Task: estimate the DD-PBE0 result for Cd2Zn3S2Se3 [Imm2].
Answer: calculated direct band gap 2.037 eV

Task: estimate the DFT-HSE06 result for Zn₃Hg₂Se₄Te [R3m] ((0001) in-plane biaxial strain of +1%).
Answer: calculated direct band gap 0.673 eV, energy relative to the unstrained structure 1.616 meV atom⁻¹ and average in-plane normal stress (+ tensile, − compressive) 0.959 GPa

Q: What does DD-PBE0 give for 15R-SiC ((112̄0) in-plane biaxial strain of +1.6%)?
A: The calculated direct band gap is 4.187 eV.
Experimentally, unstrained SiC (cubic, F-43m) has a smallest direct gap of 6.0 eV (300 K).

Task: estimate the DFT-PBEsol result for Ga₁₂Ru₃Fe [Amm2] (under biaxial strain of +3.6% in the (001) plane, other dimensions fixed).
Answer: calculated direct band gap 0.448 eV

Q: What does DD-RSH-CAM give for Mg₂CaN₂ [P3̄m1] (uniaxially strained by -1.5% along [0001])?
A: The calculated direct band gap is 3.642 eV.
When unstrained Mg2CaN2 (P-3m1) is measured, the band gap is 3.25 eV (powder, optical reflectance).

Q: What does DFT-HSE06 give for InSc₂YN₄ [P4/mmm] (under biaxial strain of +2% in the (001) plane, other dimensions fixed)?
A: The calculated direct band gap is 1.071 eV.

Task: estimate the DFT-HSE06 result for InCdRbBr₆ [P312].
Answer: calculated direct band gap 3.876 eV

Q: What does HISS give for AlIn₂Sc₄N₇ [R3m]?
A: The calculated direct band gap is 3.555 eV.

Task: estimate the evGW@r²SCAN result for In3GaAl2P6 [P-4m2].
Answer: calculated direct band gap 2.446 eV

Q: What does r²SCAN+D3(BJ) give for Ga₂SrH₆ [R3m] (constrained to the RaGa₂H₆ lattice)?
A: The calculated direct band gap is 2.491 eV.

Task: estimate the DFT-HSE06 result for Ba₄P₂IBr [P2/m].
Answer: calculated direct band gap 1.930 eV

Task: estimate the GW (G0W0@r²SCAN) result for BiIn₂Ni₄Ti₄Sb [I4̄] ((001) in-plane biaxial strain of -1%).
Answer: calculated direct band gap 0.784 eV

Task: estimate the GW (G0W0@PBEsol) result for Li3NbO4 [I4/mmm].
Answer: calculated direct band gap 2.860 eV

Q: What does DFT-PBEsol give for Cs2AgBr [R3m]?
A: The calculated direct band gap is 1.962 eV.

Q: What does DD-r²SCANH give for Al2CS [I-42d]?
A: The calculated direct band gap is 2.996 eV.

Q: What does DFT-HSE06 give for BaSrAg2P2 [P-3m1] (-1.2% biaxial strain in the (0001) plane)?
A: The calculated direct band gap is 1.067 eV, the energy relative to the unstrained structure is 3.433 meV atom⁻¹ and the average in-plane normal stress (+ tensile, − compressive) is -1.893 GPa.

Q: What does revPBE0 give for SrTe [P6₃/mmc]?
A: The calculated direct band gap is 3.660 eV.
When SrTe (Fm-3m) is measured, the smallest direct gap is 3.6 eV (optical spectroscopy).

Task: estimate the HISS result for β-Mo₂ZrO₈.
Answer: calculated direct band gap 5.141 eV

Task: estimate the HISS+SOC result for Ba3SiO [Imma].
Answer: calculated direct band gap 0.407 eV and hole effective mass m_h* harmonically averaged over directions 0.203 mₑ

Task: estimate the LAK result for PdSr₂H₄ [I4/mmm].
Answer: calculated direct band gap 1.516 eV

Task: estimate the DFT-r2SCAN result for Sc₂RbCl₇ [Cmmm].
Answer: calculated direct band gap 2.871 eV

Q: What does DD-r²SCANH give for SrGeO₂ [Pmmn]?
A: The calculated direct band gap is 3.971 eV.

Q: What does MS-B86bl give for OsThH₆ [R3̄m] ((101̄0) in-plane biaxial strain of +3%)?
A: The calculated direct band gap is 2.602 eV.

Task: estimate the DFT-PBEsol result for MgAg2SiSe4 [I-42m] (-1.5% uniaxial strain along [001]).
Answer: calculated direct band gap 0.707 eV